Calculated properties

According to r²SCAN, ordered In0.5Ga0.5O [R-3m, #166] has an absolute value of the nuclear quadrupole coupling constant of gallium of 12.7 MHz, a highest-frequency Ga NQR line of 6.37 MHz, a principal component of the electric field gradient at the oxygen site of 0.78 ×10²¹ V/m², a (V_xx − V_yy)/V_zz at the O site of 0.00, an absolute value of the nuclear quadrupole coupling constant of oxygen of 0.483 MHz and a highest-frequency O NQR line of 0.145 MHz.
At the r2SCAN+rVV10 shifted to the HSE06 gap level, C12H10Cl2N2Zn [P-1, #2] shows a static refractive index n(0) of 1.91, an electronic dielectric constant of 3.63, a refractive index at 589 nm of 2.05, a long-wavelength Δn of 0.592, an optical birefringence at 589 nm of 0.840 and a direct absorption edge (α = 1 μm⁻¹) of 2.96 eV.
According to r2SCAN+rVV10, CdH2I2 [I4/mcm, #140] has a principal component of the electric field gradient at the cadmium site of -3.43 ×10²¹ V/m², a (V_xx − V_yy)/V_zz at the Cd site of 0.00, a principal component of the electric field gradient at the hydrogen site of 3.23 ×10²¹ V/m², a (V_xx − V_yy)/V_zz at the H site of 0.00, an absolute value of the nuclear quadrupole coupling constant of hydrogen of 0.223 MHz and a highest-frequency H NQR line of 0.167 MHz.
At the r²SCAN level, Cu6GaSn [Pmm2] shows an absorptive part of the interband relative permittivity at 0.5 eV of 66, an absorptive part of the interband relative permittivity at 0.75 eV of 23, an absorptive part of the interband relative permittivity at 1 eV of 9.4, an absorptive part of the interband relative permittivity at 1.25 eV of 5.1, an absorptive part of the interband relative permittivity at 1.5 eV of 3.5 and an absorptive part of the interband relative permittivity at 2 eV of 3.7.
At the HSE level, C14H42CdN4O16 [C2, #5] shows a calculated direct gap E_g^dir of 6.39 eV and a bandgap calculated with spin–orbit coupling (SOC) of 6.22 eV.
At the r²SCAN level, InAu3Sr4 [Pmm2, #25] shows an unscreened Drude plasma frequency ħω_p of 3.23 eV, a minimum unscreened ħω_p over polarizations of 2.43 eV, a lowest plasmon energy of 2.51 eV, an optical transparency window width ΔE above the plasmon of 0.00 eV, a −ε_1/ε_2 at 633 nm of 0.77 and a solar absorptance α_s (opaque) of 40 %.
At the r²SCAN level, SrLa2TeO7 [P21/c] shows a K/μ of 1.86, a P-wave velocity V_P of 5.22 km/s, a shear sound velocity of 2.92 km/s, an average speed of sound of 3.25 km/s, a Debye temp. of 398 K and a minimum lattice thermal conductivity κ_min of 1.0 W/m·K.
According to r²SCAN, ZnAgY2As2O2 [P-4m2, #115] has a calculated energy band gap of 0.00 eV.
At the r2SCAN+rVV10 level, GdKCl4 [P-1, #2] shows a hole effective mass along a direction 19° from [1−10] of 2.8 m_e, a hole effective mass along a direction 17° from [10−1] of 4.2 m_e and a hole effective mass along a direction 13° from [111] of 10 m_e.
According to r²SCAN, Pd2Ba4O [I4/mmm, #139] has an average QTAIM charge of Ba of 1.19 e, an average QTAIM charge of Pd of -1.64 e and an average QTAIM charge of O of -1.48 e.
According to r²SCAN, Zr3PdPt2In3 [P-62m] has an absorptive part of the interband relative permittivity at 0.5 eV of 10, an absorptive part of the interband relative permittivity at 0.75 eV of 23, an absorptive part of the interband relative permittivity at 1 eV of 34, an absorptive part of the interband relative permittivity at 1.25 eV of 22, an absorptive part of the interband relative permittivity at 1.5 eV of 23 and an absorptive part of the interband relative permittivity at 2 eV of 32.
According to r2SCAN+U shifted to the HSE06 gap, LiVO2 [C2/m] has a calculated E_onset − E_g of 0.63 eV, a direct absorption edge (α = 10 μm⁻¹) of 3.01 eV, an α_dir(589 nm) of 0.00 per μm and an ideal solar cell efficiency for a 0.5 μm thick absorber with direct absorption only of 3.3 %.
At the HSE level, HoPaN2Se [I4mm] (remark: 4f levels left out) shows a calculated direct gap E_g^dir of 2.66 eV, a bandgap calculated with spin–orbit coupling (SOC) of 2.31 eV and a calculated minimum vertical band gap in the presence of SOC of 2.40 eV.
According to r²SCAN, ZnIr2Ni8 [C2/m, #12] has a volume of 11.5 Å3/atom.
According to r²SCAN, Ru5Ta2B2P [P4/mbm, #127] has an absolute value of the nuclear quadrupole coupling constant of boron of 0.189 MHz, a highest-frequency B NQR line of 0.095 MHz, a principal component of the electric field gradient at the phosphorus site of 2.92 ×10²¹ V/m² and a (V_xx − V_yy)/V_zz at the P site of 0.00.
At the r²SCAN level, AuRhCa2N [P4/mmm, #123] shows an absorptive part of the interband relative permittivity at 0.5 eV of 8.0, an absorptive part of the interband relative permittivity at 0.75 eV of 6.3, an absorptive part of the interband relative permittivity at 1 eV of 10, an absorptive part of the interband relative permittivity at 1.25 eV of 19, an absorptive part of the interband relative permittivity at 1.5 eV of 20 and an absorptive part of the interband relative permittivity at 2 eV of 13.
At the r²SCAN level, AgSn2GeSe4 [P2/m] shows a nearest-neighbour Ge–Se distance of 2.81 Å, a nearest-neighbour Ag–Se distance of 2.85 Å and a nearest-neighbour Sn–Se distance of 2.90 Å.
According to r2SCAN+rVV10, AgTe3 [I4/mmm, #139] has a volume of 28.3 Å3/atom. In experiments on AgTe3 (R3m), the volume is 28.44 Å³/atom (diffraction).
At the r2SCAN+rVV10 level, C2H8AuClN4S2 [C2/c] shows a calculated direct gap E_g^dir of 3.26 eV and a bandgap calculated with spin–orbit coupling (SOC) of 3.05 eV.
At the r2SCAN+rVV10 level, CoPaTe2 [P1] shows an effective mass of electrons of 1.20 m_e.
At the r²SCAN level, NiRh3 [Pmmm] shows a number of electrons in occupied 3d states per Ni atom of 8.7, a centre of gravity of the occupied Ni 3d states with respect to the Fermi energy of -2.16 eV, a number of electrons in occupied 4d states per Rh atom of 8.2 and a centre of gravity of the occupied Rh 4d states with respect to the Fermi energy of -3.12 eV.
At the r2SCAN shifted to the HSE06 gap level, Ti6Bi7LaO24 [P1, #1] shows a principal refractive index at 589 nm (43° from b) of 2.40, an index of refraction at 589 nm for light polarized 34° from the c-axis of 2.41 and a real part of the refractive index at 589 nm with the electric field 5° off the a axis of 2.46.
At the r2SCAN+rVV10 level, Na3YTi2Te6 [C2/m] shows a density of states at the Fermi energy including spin-orbit interaction of 0.11 per eV per atom.
According to r2SCAN+SOC, CdLi2GeF8 [Cmmm, #65] has a r2SCAN+SOC band gap of 5.00 eV.